First-principles data

[HSE06@PBE] K2Se in P6_3/mmc, same cell size and shape as K2S: calculated smallest direct gap = 3.489 eV
[PBE+D3(BJ)] AlGaAsP in Pmm2, under biaxial strain of +1.2% in the (010) plane: calculated smallest direct gap = 1.415 eV
[HSE06@PBE] In2TaNbP4Cl4, atomically thin sheet: calculated smallest direct gap = 0.740 eV
[DFT-LDA] Cd4S2SeTe in Cm, -2% biaxial strain in the (001) plane: calculated smallest direct gap = 0.154 eV
[GW (G0W0@PBE)] zincblende AlP, under biaxial strain of +1% in the (111) plane: calculated smallest direct gap = 3.886 eV; vs experiment: unstrained AlP (cubic, F-43m): smallest direct gap = 3.6 eV (4.2 K, at Γ point)
[PBE0] CdZn3S4 in Pm, under biaxial strain of -2.4% in the (100) plane: calculated smallest direct gap = 3.420 eV; vs experiment: Cd0.25Zn0.75S (alloy, P63mc): band gap = 3.2 eV (film, optical absorption)
[rSCAN] TaNbN2 in Pc: calculated smallest direct gap = 1.108 eV
[optB88-vdW] LaCN2Cl in P2_1/m, under biaxial strain of +3% in the (001) plane: calculated smallest direct gap = 3.288 eV
[GGA-PBE] Pb2TeS in P4/mmm, +1.8% shear strain between [110] and [001] (remark: doubtful: the gap is so narrow that the bands may be crossed or inverted): calculated smallest direct gap = 0.117 eV
[HSE06@PBE] GeSiO4 in Pmn2_1: calculated smallest direct gap = 4.875 eV
[GGA-PBEsol] GaSc3N4 in P-43m: calculated smallest direct gap = 1.944 eV
[GGA-PBE] MnPS3 in C2/m, under biaxial strain of +1.6% in the (001) plane: calculated smallest direct gap = 1.193 eV; vs experiment: unstrained MnPS3 (monoclinic, C2/m): band gap = 3.0 eV
[GGA-PBEsol] ilmenite LiNbO3, under biaxial strain of +2.4% in the (0001) plane: calculated smallest direct gap = 3.900 eV; vs experiment: unstrained LiNbO3 (R3c): smallest direct gap = 4.3 eV (single crystal, 298 K, direct transition)
[PBEsol0] monoclinic Rb2MoO4: calculated smallest direct gap = 6.811 eV
[HSE06@PBE] β-Si3N4 in P6_3/m: calculated smallest direct gap = 5.963 eV; vs experiment: Si3N4 (cubic spinel, Fd-3m): band gap = 4.8 eV (powder, soft X-ray absorption and emission spectroscopy)
[GGA-PBE] GeSi2N4 in Pm, +1% uniaxial strain along [010]: calculated smallest direct gap = 3.904 eV